{"compound": "Li2PdIn", "space_group": "F-43m, #216", "method": "r2SCAN", "V/N [A^3/atom]": 16.1}
{"compound": "L12 Pt3Ga", "method": "AM05", "remark": "doubtful: it includes the strain energy of another functional's geometry", "formation energy from the elements [eV atom⁻¹]": -0.46, "experimental value": "formation enthalpy = -165 kJ/mol (powder, direct synthesis calorimetry at 1373 K)"}
{"compound": "Hf3Zr2S10", "space_group": "C2/m, #12", "system": "+2% uniaxial strain along [010]", "method": "PET-OMat-S+D3(BJ) (machine-learned potential)", "total energy per atom referenced to zero strain [meV/atom]": 3.235, "uniaxial normal stress (compression negative) [GPa]": 2.418}
{"compound": "Sn2Ge2SSe7", "space_group": "Cm", "method": "revPBE+D3(BJ)", "remark": "doubtful: the gap is so narrow that the bands may be crossed or inverted", "calculated Eg (direct) [eV]": 0.191}
{"compound": "hexagonal K3Sb", "system": "at 4 GPa", "method": "vdW-DF2", "remark": "doubtful", "harmonic average of the effective mass of holes over crystal directions [m₀]": 1.145}
{"compound": "PtNi3Si4", "space_group": "Pm, #6", "system": "+1.5% biaxial strain in the (001) plane, other dimensions held", "method": "PBEsol", "DOS near EF (about ±0.2 eV) [states/eV per atom]": 0.270, "total energy per atom referenced to zero strain [meV/atom]": 7.346, "average of the two in-plane principal stresses (tension taken as positive) [GPa]": 6.116}
{"compound": "BaTaS3", "space_group": "P6_3/mmc, #194", "method": "r2SCAN+D3(BJ)-ATM", "calculated band gap Eg [eV]": 0.00}
{"compound": "Sc3GaN4", "space_group": "C2/m, #12", "method": "MACE-MPA-0 (machine-learned potential)", "Voigt–Reuss–Hill shear modulus [GPa]": 121.2, "modulus of elasticity (Hill average) [GPa]": 302.1, "Hill-averaged Poisson ratio": 0.247, "longitudinal wave velocity of the polycrystalline aggregate [km/s]": 8.576, "polycrystalline shear wave velocity [km/s]": 4.973, "θD from the mean sound velocity [K]": 737.9}
{"compound": "InGaP2", "space_group": "P3m1, #156", "system": "+0.8% biaxial strain in the (0001) plane", "method": "PBE+D3", "remark": "without LO-TO splitting", "highest-frequency Γ mode without LO–TO splitting [cm^-1]": 347, "experimental value": "unstrained InGaP2 (alloy, F-43m): highest zone-centre phonon = 372 cm⁻¹ (infrared transmission)"}
{"compound": "Cd2Hg2Se3Te", "space_group": "Pm, #6", "system": "+4.5% shear strain between [100] and [001]", "method": "PBEsol", "total energy per atom referenced to zero strain [meV/atom]": 2.226, "τ [GPa]": 0.528}
{"compound": "CdHgSTe", "space_group": "P3m1", "method": "Stillinger-Weber (force field)", "remark": "without LO-TO splitting", "highest-frequency Γ mode without LO–TO splitting [cm^-1]": 328}
{"compound": "cubic SrTiO3", "space_group": "Pm-3m", "method": "PBEsol+U", "Voigt–Reuss–Hill shear modulus [GPa]": 117.7, "modulus of elasticity (Hill average) [GPa]": 290.7, "C11 [GPa]": 347.2, "C12 [GPa]": 100.9, "C44 [GPa]": 114.2, "experimental value": "shear modulus = 117 GPa (perovskite, isotropic aggregate value), Young's modulus = 285 GPa, C11 = 322 GPa (cubic perovskite, resonant ultrasound spectroscopy), C12 = 102 GPa (single crystal), C44 = 125 GPa (cubic perovskite, resonant ultrasound spectroscopy)"}